hexagonal Ir2B3 (No. 194) / r²SCAN / lattice parameter a 3.119 Å / c lattice constant 12.13 Å / D_calc 13.55 g/cm3 / average nearest-neighbor distance ⟨dNN⟩ 2.128 Å
BaGa3Si (I4mm) / r²SCAN / lattice parameter a 4.644 Å / D_calc 5.681 g/cm3
rhombohedral ScZn2BiO6 (No. 146) / r²SCAN / lattice parameter a 5.319 Å / c lattice constant 14.28 Å / D_calc 6.845 g/cm3 / average nearest-neighbor distance ⟨dNN⟩ 2.015 Å
monoclinic CaMgAg2 (No. 12) / r²SCAN / lattice parameter a 8.226 Å / b-axis lattice constant 4.754 Å / c lattice constant 5.430 Å / D_calc 5.086 g/cm3 / average nearest-neighbor distance ⟨dNN⟩ 2.875 Å / mean Ag–neighbor distance (10 nearest neighbors) 3.031 Å
delta-AuSn / r²SCAN / lattice parameter a 4.358 Å / c lattice constant 5.582 Å / D_calc 11.42 g/cm3 / average nearest-neighbor distance ⟨dNN⟩ 2.834 Å / d_min(Au–first shell) 2.791 Å / longest Au–X distance (X = first-shell neighbor) 2.877 Å [observed: a = 4.322, c = 5.523 Å (hP4), density = 11.74 g/cm³ (δ, NiAs type)]
HfMnAu4 (P4/mmm) / r²SCAN / lattice parameter a 3.489 Å / c lattice constant 8.719 Å / D_calc 15.98 g/cm3 / average nearest-neighbor distance ⟨dNN⟩ 2.839 Å / d_min(Hf–first shell) 2.871 Å / longest Hf–X distance (X = first-shell neighbor) 2.963 Å
rhombohedral KAlC2O6 (No. 148) / r²SCAN / lattice parameter a 4.710 Å / c lattice constant 17.75 Å / D_calc 2.717 g/cm3 / average nearest-neighbor distance ⟨dNN⟩ 1.490 Å
tetragonal Ta2Se (No. 129) / r²SCAN+D3(BJ) / lattice parameter a 3.364 Å / c lattice constant 9.903 Å / D_calc 13.06 g/cm3 / average nearest-neighbor distance ⟨dNN⟩ 2.717 Å [observed: a = 3.375, c = 9.832 Å]